Computed values

compound  space group  case  theory  result  experiment
Mn7C3  Pnma  -  r²SCAN  width of the photon-energy range with indefinite permittivity 0.00 eV; CIE 1976 a,b chroma 1; L* colour parameter 76.6; redness (a*) -1; b* (yellowness/blueness) 1; lowest principal plasma energy 1.12 eV  -
pyrite-type MgTe2  Pa-3  -  HSE06  calculated smallest direct band-gap energy Eg,dir 1.89 eV  -
HfTi2N3  P-3m1  -  r²SCAN  density ρ 8.55 g/cc; energy relative to the most stable decomposition products 37 meV per atom; cohesive energy Ec 6.91 eV/atom; electronic density of states at the Fermi level N(EF) 0.36 per eV per atom  -
AlGaP2  P-4m2  -  ensemble Monte Carlo (on r²SCAN's valleys corrected by HSE06)  drop in electron drift velocity from its peak to its value at twice the peak field 14 %; peak drift velocity vp of electrons 1.314 10⁷ cm/s; electric field to reach 90% of the maximum electron drift velocity 78 kV/cm; electron mobility parallel to the electric field (Monte Carlo) 380 cm²/Vs; average energy per electron in an electric field of 100 kV/cm 0.169 eV; electron ⟨v⟩ over the first 50 nm travelled at F = 100 kV/cm 1.30 10⁷ cm/s  -
tin ditelluride (SnTe2)  P-3m1  (0001) slab  r²SCAN+rVV10  vacuum work function 5.38 eV  -
CuPdMg4  I422  -  r²SCAN  rms Fermi velocity 9.30 10⁵ m/s; plasma energy along the a direction 6.96 eV; b-axis plasma frequency 6.96 eV; plasma frequency ωp along c 6.18 eV  -
Ta2V3Si  P63/mmc  -  the RPA on the rivals' mixture (on r²SCAN's orbitals)  RPA energy relative to competing phases 47 meV per atom  -
dipotassium tungstate (K2WO4)  C2/m  -  r²SCAN+rVV10  max. AOFM for longitudinal acoustic waves 9.43 10⁻¹⁵ s³/kg; maximum n⁷p²/(ρv) for Brillouin scattering 144 10⁻⁹ m² s/kg; mean refractive index change per unit pressure 14.21 10⁻³ per GPa  -
Hg2ZnSe3  Cc  -  HSE06  calculated E_gap 0.57 eV  -
InRhTb  P-62m  -  r²SCAN  shear modulus of elasticity 33 GPa; elastic modulus 90 GPa  -
orthorhombic magnesium silicon nitride  -  temperature: 300  Boltzmann equation in the hybrid HSE06  average κL at 300 K (HSE06, BTE) 58.52 W/m·K; lattice contribution to the thermal conductivity at 300 K, minimized over direction (Boltzmann equation, HSE06 hybrid functional) 53.64 W/m·K; anisotropy factor κ_lat(max)/κ_lat(min) at T = 300 K from the BTE with the HSE06 hybrid functional 1.14; mean ratio of phonon linewidth to phonon frequency at 300 K from the Boltzmann equation with HSE06 force constants 0.42 %; wave-like tunneling fraction of κL at 300 K from the Boltzmann transport equation with HSE06 0.54 %  thermal conductivity 23 W/(m K) (ceramic, 300 K)
W3P  I-42m  -  r²SCAN  highest Γ-point phonon frequency without LO–TO splitting 433 cm-1; frequency of the lowest-lying optical mode 61 cm-1; root-mean-square vibrational frequency 224.1 cm-1  -
YCrB2O6  R-3  -  HSE06  Δn at 193 nm (HSE06 bands) 0.169; HSE06 refractive index at 193 nm 2.24  -
TiMnCaSrO6  Pma2  -  HSE06, on the structure from r²SCAN+U, of the electrons alone, at long wavelengths  optical birefringence 0.074; n 2.445  -
Hf3N(11-23) slab  R-3c  -  r²SCAN  vacuum work function 3.95 eV  -
LaIrIn2  Cmcm  -  PBEsol  net magnetization 0.00 μB/atom  -
V3LaO9  P2_1/m  -  HSE06  V/N 13.4 A^3/atom  -
CuMnO2  C2/m  gap: HSE06, wavelength: 589, thickness: 100  r²SCAN+U with independent particles and HSE06's gap, at 589 nm  sub-direct-gap refractive index n(589 nm) 2.63; refractive-index anisotropy Δn at 589 nm (when below the direct energy gap) 0.549  -
PbCaLi  P-6m2  -  r²SCAN  density ρ 5.46 g/cc; energy relative to the most stable decomposition products -23 meV per atom; cohesive energy Ec 2.76 eV/atom; electronic density of states at the Fermi level N(EF) 0.33 per eV per atom  -
AuY5Se4  I4/m  -  r²SCAN+rVV10  net magnetization 0.00 μB/atom  -
TaV2N3  C2/m  (201) surface  r²SCAN  vacuum work function 2.86 eV  -
PtPa2  Fmmm  -  r²SCAN  net magnetization 0.00 μB/atom  -
zinc-blende HgSe  F-43m  -  PBEsol  shear modulus of elasticity 14 GPa; elastic modulus 40 GPa  shear modulus 14.8 GPa (isotropic average of measured elastic constants)
Sr2IrO3  Immm  -  the Boltzmann equation for a metal (r²SCAN, scaled by Ziman's formula, with PBEsol's spin-orbit correction)  phonon-limited resistivity at 77 K from the Ziman formula (r2SCAN, including any spin-orbit correction) 1.49 micro-ohm cm  -